Task: estimate the DD-RSH-CAM with spin-orbit coupling result for Rb3BP2 (space group C2/c).
Answer: theoretical bandgap energy 3.23 eV

Q: What does r2SCAN give for NaLuW2O8 (space group I-4)?
A: The electronic contribution to the dielectric constant from r2SCAN is 3.87.

Q: What does r²SCAN+rVV10 give for Hg2IBr3 (space group R-3)?
A: The theoretical bandgap energy is 2.31 eV.

Q: What does r²SCAN+rVV10 give for GdRh2Si2 (space group I4/mmm)?
A: The E_f is -1.18 eV per atom.

Q: What does r²SCAN+rVV10 give for LiSrAs (space group P-62m)?
A: The E_f is -1.19 eV per atom.

Q: What does r2SCAN give for Ti6PdSb (space group Pm-3)?
A: The crystal density is 6.38 g/cm³, the energy relative to competing phases is 5 meV/atom, the cohesive energy is 4.73 eV per atom and the electronic DOS g(EF) is 0.76 per eV per atom.

Q: What does r2SCAN give for Ca2ThMn4Si4 (space group I4/mmm)?
A: The E_f is -0.56 eV per atom.

Q: What does r2SCAN give for KPO3 (space group R3m)?
A: The volume per atom is 16.0 Å^3/atom.
Experiment gives KPO3 (Pnma) a volume of 17.11 Å³/atom (diffraction).

Q: What does r²SCAN+rVV10 give for Li4CrReO6 (space group C2)?
A: The volume per atom is 8.5 Å^3/atom.

Q: What does r²SCAN+U give for Li2CuFeO4 (space group I-4m2)?
A: The volume per atom is 8.7 Å^3/atom.

Task: estimate the HSE06 result for BaAl2SiTe6 (space group P1).
Answer: theoretical bandgap energy 2.23 eV

Task: estimate the r2SCAN result for Y3FeO6 (space group R3).
Answer: magnetic moment per atom 0.00 μ_B/atom